Calculated properties

r²SCAN predicts that 3R-AgNiO2 (space group R-3m) has a μ_Ag of -0.03 μ_B and a μ_Ni of 0.98 μ_B. Measurements on AgNiO2 (2H delafossite, charge-ordered tripled cell, P6322) find an ordered moment of 1.552 μB (for Ni, 4 K, neutron powder diffraction).
r²SCAN gives the Cd–C complex (CdGa–CN) in hexagonal GaN (remark: C_N–Cd_Ga(+4) may not be converged) a (2+/4+) CTL above the VBM of 0.26 eV.